We ran SevenNet-0 (machine-learned potential) on ScIn2GaO6 in R3 and found that its bulk modulus is 163 GPa. We ran DFT-PBEsol on a two-dimensional crystal of CdCl6Ti and found that its electron affinity χ is 5.74 eV. When a two-dimensional crystal of monoclinic O3PbSe in P21/m (1 layer) is calculated with DFT (LDA) (remark: doubtful: it includes the strain energy of another functional's geometry), the formation energy is -0.93 eV per atom. We ran DFT-PBE on the (100) surface of PbCdSe2 in Pmn21 (4.0 Å film) and found that its computed energy gap is 1.03 eV. Experimentally, BN (hexagonal layered, P63/mmc) has a smallest direct gap of 6.36 eV (film, 300 K, photocurrent excitation spectroscopy). We ran PBE0@PBE on the (110) surface of BN in F-43m (6.4 Å film) and found that its computed smallest valence-to-conduction band gap at the same k-point is 4.792 eV. When a (110)-cut slab of BiGa (about 9 Å thick, with Sb for the outermost Bi) is calculated with DFT-r2SCAN, the valence band maximum below the vacuum level is 4.61 eV. When a two-dimensional crystal of hexagonal Ga2SeTe in P63mc (3 layers) is calculated with PET-OMat-S+D3(BJ) (machine-learned potential), the cleaving energy is 0.31 J m⁻². In the lab, bulk ScS (Fm-3m) shows a band gap of 0 eV (a metal, no gap). When the (110) surface of rock-salt ScS in Fm-3m (5.5 Å film) is calculated with optB86b-vdW, the computed energy gap is 0.00 eV. We ran DFT-PBEsol on cubic BaO6SrTi2 in Fm-3m (remark: doubtful: the cell and its end members may not have kept one structure) and found that its ΔE_mix vs. I4/mcm SrTiO3 and I4/mcm BaTiO3 is 8.129 meV/atom. We ran DFT-PBE on a neutral H vacancy defect in tetragonal BrClH2Sr2 in P4mm (24-atom cell) and found that its computed widest gap in the density of states around E_F is 2.775 eV and its computed E_LUMO − E_HOMO is 0.848 eV. When monoclinic HgMg5S4Se2 in Cm is calculated with PET-OMAD-S (machine-learned potential), the isotropic shear modulus μ (Hill approximation) is 14.68 GPa, the Young's modulus (Voigt–Reuss–Hill average) is 40.32 GPa, the highest phonon frequency at q = 0 for the cell used in the calculation is 354.5 cm^-1, the Poisson's ratio from the Hill-averaged bulk and shear moduli is 0.373, the polycrystalline longitudinal sound velocity is 4.554 km/s and the speed of sound (shear waves, polycrystal) is 2.050 km/s. When the (11-20) surface of GaAlPSb in R3m (4.1 Å film) is calculated with DFT-PBE, the valence band maximum below the vacuum level is 5.34 eV. When a neutral Cu vacancy defect (site 1 of 2) in orthorhombic BaCu3O4 in Cmmm (32-atom cell, from the pure elements) is calculated with PET-OMAD-S (machine-learned potential), the energy of formation is 0.65 eV. We ran DFT-PBEsol on a (110)-oriented surface of zincblende BP in F-43m (14.4 Å film) and found that its electron affinity χ is 5.23 eV. When orthorhombic B2FeTi in Pmn21 is calculated with PET-OMat-S (machine-learned potential) (remark: not the ground state), the lowest zone-center optical phonon frequency (negative if imaginary) is 230.1 cm^-1. When a sheet of ZrTiSe2Te2 in Pm (1 layer) is calculated with PBE+D3(BJ), the cleaving energy is 0.53 J m⁻². When a neutral H interstitial in MgCd3O4 in P-43m (32-atom cell, from the pure elements) is calculated with DFT-PBEsol (remark: doubtful), the energy of formation is -0.24 eV. We ran DFT-PBE on monoclinic Na2NbO6Ta in C2 and found that its hole effective mass m_h* harmonically averaged over directions is 2.442 m0. When Si2GeC in I212121 is calculated with DFT-PBEsol, the formation energy is 0.22 eV per atom. We ran SevenNet-l3i5 (machine-learned potential) on orthorhombic GeNi2Si in Pmc21 and found that its mean atomic volume is 12.8 A^3/atom. We ran DFT-PBE on C-type Lu2O7Si2 (remark: doubtful: it includes the strain energy of another functional's geometry) and found that its formation energy is -3.20 eV per atom. We ran PBE+U on a neutral O vacancy defect in trigonal NiO6P2 in P-31m (27-atom cell) (remark: not the ground state) and found that its M_tot per cell is 6 μ_B and its max. atomic spin moment m_s is 1.782 μ_B. We ran DFT-PBE on a (10-10)-oriented surface of trigonal CHf2N2Zr in P-3m1 (11.3 Å film) and found that its D(E) averaged from about 0.2 eV below to about 0.2 eV above E_F is 0.282 states/eV per atom. When neutral antisite Cr on the B sublattice in orthorhombic BCr (24-atom cell) is calculated with DFT (LDA), the D(E) averaged from about 0.4 eV below to about 0.4 eV above E_F is 0.686 states/eV per atom.